Computed values

At the DFT (r2SCAN) level, a neutral Si-on-Ni antisite (next to 10 Ni and 2 Si) in Ni8Si (I4/mmm) (27-atom cell) shows a DOS within ~0.4 eV of E$_{F}$ of 0.905 states/eV per atom, a DOS spin polarization near E$_{F}$ of -46.74 %, a net magnetic moment of the simulation cell (spin only) of 8.787 Bohr magnetons and a maximum spin magnetic moment on a single atom of 0.584 Bohr magnetons.
At the DFT (PBEsol) level, Y-site Zr in Ir$_{2}$Mg$_{3}$Y$_{3}$Zn (P31m, no. 157) (1 out of 9) shows a DOS within ~0.4 eV of E$_{F}$ of 0.657 states/eV per atom.
At the BLYP level, Cu substituting for Ir in CoIrSi4 (P4/mmm) (1 in 4) shows a DOS within ~0.4 eV of E$_{F}$ of 0.286 states/eV per atom.
According to rVV10, Al-site Ge in AlInTe$_{3}$ (R3m, no. 160) (1 out of 7) has a DOS within ~0.4 eV of E$_{F}$ of 0.327 states/eV per atom.
At the DFT (PBEsol) level, CoGe$_{2}$La$_{2}$ (C2/m, no. 12) shows a DOS within ~0.4 eV of E$_{F}$ of 0.835 states/eV per atom.
At the DFT (r2SCAN) level, Al substituting for Mo in Ba2MoCrO6 (Fm-3m) (1 in 4) shows a DOS within ~0.4 eV of E$_{F}$ of 0.101 states/eV per atom, a DOS spin polarization near E$_{F}$ of -86.31 %, a net magnetic moment of the simulation cell (spin only) of 11 Bohr magnetons and a maximum spin magnetic moment on a single atom of 2.447 Bohr magnetons.
According to rev-vdW-DF2, C$_{5}$Ta$_{2}$W$_{3}$ (Cm, no. 8) has a DOS within ~0.4 eV of E$_{F}$ of 0.503 states/eV per atom.
At the DFT (PBEsol) level, a neutral Ta vacancy in Mn$_{2}$SiTa (Fm$\bar{3}$m, no. 225) (32-site supercell) shows a DOS within ~0.4 eV of E$_{F}$ of 0.758 states/eV per atom, a DOS spin polarization near E$_{F}$ of -36.34 %, a net magnetic moment of the simulation cell (spin only) of 12.87 Bohr magnetons and a maximum spin magnetic moment on a single atom of 1.589 Bohr magnetons.
Experimentally, Al3B6Co20 (Fm-3m) has an ordered moment of 0.6 μB (for Co, thermomagnetic measurement). According to r2SCAN+rVV10, τ-boride Al$_{3}$B$_{6}$Co$_{20}$ has a DOS within ~0.4 eV of E$_{F}$ of 0.870 states/eV per atom, a DOS spin polarization near E$_{F}$ of -52.36 % and a maximum spin magnetic moment on a single atom of 1.539 Bohr magnetons.
According to DFT (r2SCAN), Ge-site Fe in Ge$_{2}$Hf$_{3}$ (P4/mbm, no. 127) (1 out of 12) has a DOS within ~0.4 eV of E$_{F}$ of 0.646 states/eV per atom.
According to DFT (r2SCAN), CIn$_{2}$NV$_{4}$ (P$\bar{3}$m1, no. 164) has a DOS within ~0.4 eV of E$_{F}$ of 0.750 states/eV per atom.
At the hybrid DFT (HSE06) level, a neutral Sn-on-In antisite (6-fold site) in SnGeIn4Se8 (R3m) (28-atom cell) shows a DOS within ~0.4 eV of E$_{F}$ of 0.172 states/eV per atom.
According to r2SCAN+SOC, a neutral Ga vacancy (site 3 of 3) in AgGa$_{4}$Ir$_{3}$La$_{2}$ (P$\bar{4}$m2, no. 115) (30-site supercell) has a DOS within ~0.4 eV of E$_{F}$ of 0.599 states/eV per atom.
According to hybrid DFT (HSE06), AlCa$_{2}$Rh$_{4}$Si$_{3}$ (P$\bar{4}$m2, no. 115) has a DOS within ~0.4 eV of E$_{F}$ of 0.326 states/eV per atom.
At the HSEsol level, EuAg4In8 (C2/m) shows a DOS within ~0.4 eV of E$_{F}$ of 0.282 states/eV per atom, a DOS spin polarization near E$_{F}$ of 0.41 % and a maximum spin magnetic moment on a single atom of 7.013 Bohr magnetons.
According to r2SCAN-L, a neutral Zr-on-Hf antisite in Hf2ZrW3C6 (C2/m) (24-atom cell) has a DOS within ~0.4 eV of E$_{F}$ of 0.287 states/eV per atom.
At the r2SCAN+SOC level, a neutral native Ge interstitial in BaGe$_{4}$Rh$_{6}$ (P$\bar{6}$m2, no. 187) (33-site supercell) shows a DOS within ~0.4 eV of E$_{F}$ of 0.379 states/eV per atom.
Measurements on KO4Ru (I41/a) find an ordered moment of 0.57 μB (for Ru, 3.5 K, neutron powder diffraction). At the DFT (r2SCAN) level, KO$_{4}$Ru (I4$_{1}$/a, no. 88) shows a DOS within ~0.4 eV of E$_{F}$ of 0.406 states/eV per atom, a DOS spin polarization near E$_{F}$ of 83.15 % and a maximum spin magnetic moment on a single atom of 0.445 Bohr magnetons.
According to hybrid DFT (HSE06), a neutral O interstitial in Ga$_{2}$PtRh$_{3}$ (P2/m, no. 10) (24-site supercell) has a DOS within ~0.4 eV of E$_{F}$ of 0.467 states/eV per atom.
According to optB88-vdW, a neutral Ta-on-Mo antisite defect (site 2 of 3) in Mo$_{3}$Nb$_{2}$Ta (Pmma, no. 51) (24-site supercell) has a DOS within ~0.4 eV of E$_{F}$ of 0.779 states/eV per atom.
At the hybrid DFT (HSE06) level, a neutral Zn vacancy (site 1 of 4) in YPd4Zn8 (C2/m) (26-atom cell) shows a DOS within ~0.4 eV of E$_{F}$ of 0.361 states/eV per atom.
According to hybrid DFT (HSE06), Nb-site vanadium in NbRu$_{2}$Ti (P4/mmm, no. 123) (1 out of 8) (remark: doubtful: the cells may differ in a second way, such as a distortion that only some of them made, so their differences needn't come from the stated change) has a DOS within ~0.4 eV of E$_{F}$ of 0.564 states/eV per atom.
According to DFT (PBEsol), Co substituting for Ru (site 1 of 2) in Ru4RhAl5 (P4/mmm) (1 in 16) has a DOS within ~0.4 eV of E$_{F}$ of 0.618 states/eV per atom.
At the DFT-LDA level, a neutral Pt vacancy in PtNi3GeSi3 (R3) (32-atom cell) shows a DOS within ~0.4 eV of E$_{F}$ of 0.422 states/eV per atom.